Calculations on urea (CH4ON2) (P-421m) with r2SCAN+rVV10 yield a volume of 8.7 Å³/atom. In the lab, CH4ON2 (P-421m) shows a volume of 9.11 Å³/atom (293 K, diffraction).
Calculations on Rb3NpSb2Te6 (No. 12) with r2SCAN+rVV10 yield a volume of 37.6 Å³/atom.
With r2SCAN+rVV10, we obtain for BaAg2GeTeS3 (No. 1) a volume of 25.4 Å³/atom.
Calculations on Rb3Nd2HoTe6 (No. 12) with r2SCAN+rVV10 yield a volume of 38.0 Å³/atom.